Computed values

crystal; space group; system; experiment; method; volume [Å³ per atom]
Ga7AlN8; P3m1, trigonal; (0001) in-plane biaxial strain of +1%; -; GFN1-xTB (tight binding); 13.1
WAl2; Fm-3m, cubic; -; -; revTPSS; 18.5
MgI2 (magnesium iodide); R-3m, rhombohedral; (0001) in-plane biaxial strain of -1.6%; unstrained MgI2 (P-3m1): volume 34.18 Å³/atom (150 K, diffraction); vdW-DF; 36.0
PtMo3Te8; Pmm2, orthorhombic; (010) in-plane biaxial strain of +0.75%; -; rVV10; 27.1